Simulation summary

## CaF2 (space group Fm-3m), +2.4% biaxial strain in the (001) plane
rev-vdW-DF2 results
average volume per atom: 14.2 Å^3/atom
expt.: unstrained CaF2 (Fm-3m): volume = 13.59 Å³/atom (diffraction)

## GaIn2Se2S (space group Cm), (100) in-plane biaxial strain of +0.8%
PBE+D3(BJ) results
average volume per atom: 27.0 Å^3/atom